Ni2In3 (P-3m1): theory against experiment

Formation energy. Measurements give -103.6 kJ/mol, or -0.2147 eV/atom (formation enthalpy, 298.15 K, experimental value quoted from Schmid) and -104 kJ/mol, or -0.215 eV per atom (formation enthalpy, at 298 K). Calculations give -0.231 eV/atom with RPA@r2SCAN, -0.237 eV/atom with LDA, -0.168 eV/atom with PBE, -0.138 eV/atom with BEEF-vdW, -0.223 eV/atom with r²SCAN, -0.231 eV/atom with SCAN, -0.158 eV/atom with SevenNet-0 (machine-learned potential), -0.196 eV/atom with WC, -0.169 eV/atom with PET-OMat-S (machine-learned potential), -0.031 eV/atom with vdW-DF2, -0.211 eV/atom with PBEsol, -0.262 eV/atom with HSE06, -0.168 eV/atom with MACE-MPA-0 (machine-learned potential) and -0.232 eV/atom with r2SCAN+rVV10.

Lattice constant a. Measurements give 4.39 Å (δ', D5_13) and 4.387 Å (δ', D5_13). Calculations give 4.375 Å with r²SCAN, 4.351 Å with PBEsol, 4.303 Å with LDA and 4.432 Å with PBE.

Volume. In the lab it is 17.65 Å³/atom (diffraction). Calculations give 17.49 Å³/atom with PET-MAD-S 1.6 (machine-learned potential), 18.18 Å³/atom with PET-OMat-S (machine-learned potential), 17.3 Å³/atom with HISS, 18.27 Å³/atom with MACE-MPA-0 (machine-learned potential), 17.32 Å³/atom with PBEsol, 17.35 Å³/atom with r2SCAN+rVV10, 17.6 Å³/atom with HSE06, 18.27 Å³/atom with PBE, 17.26 Å³/atom with SCAN, 18.15 Å³/atom with CHGNet 0.3.0 (machine-learned potential), 17.6 Å³/atom with r²SCAN, 18.66 Å³/atom with BEEF-vdW, 17.34 Å³/atom with WC and 16.87 Å³/atom with LDA.

Lattice constant c. Experiment gives 5.3 Å (δ', D5_13). Calculations give 5.278 Å with PBEsol, 5.306 Å with r²SCAN, 5.369 Å with PBE and 5.235 Å with LDA.